DFT results

Within MACE-MPA-0 (machine-learned potential), Zr₂PbBaO₆ (Cm) (remark: without LO-TO splitting) is found to have an ω_max(Γ) of 701 1/cm.
A sheet of InGaTe2 was studied in DFT-PBEsol (remark: without LO-TO splitting), where its ω_max(Γ) equals 250 1/cm.
Zr₂NbGeO₈ (P-4m2) was studied in MACE-MPA-0 (machine-learned potential) (remark: without LO-TO splitting), where its ω_max(Γ) equals 658 1/cm.
Within DFT-PBEsol, CuCsO (Cmcm) (remark: without LO-TO splitting) is found to have an ω_max(Γ) of 623 1/cm.
Within DFT (LDA), ZnHgSSe (P3m1) (remark: without LO-TO splitting) is found to have an ω_max(Γ) of 325 1/cm.
alpha-cristobalite SiO₂ (P4₁2₁2) (ε_[001] = -1%, uniaxial) was studied in SevenNet-l3i5 (machine-learned potential) (remark: without LO-TO splitting), where its ω_max(Γ) equals 1168 1/cm. When unstrained SiO2 (P41212) is measured, the highest zone-centre phonon is 1196 cm⁻¹ (powder, infrared spectroscopy).
K₃SbTe₄ (I-43m) was studied in PBE+D4 (remark: without LO-TO splitting), where its ω_max(Γ) equals 177 1/cm.
Within DFT-PBE, FeSi-type RuSi (P2₁3) (uniaxially strained by +3% along [111], zero transverse strain) (remark: without LO-TO splitting) is found to have an ω_max(Γ) of 426 1/cm.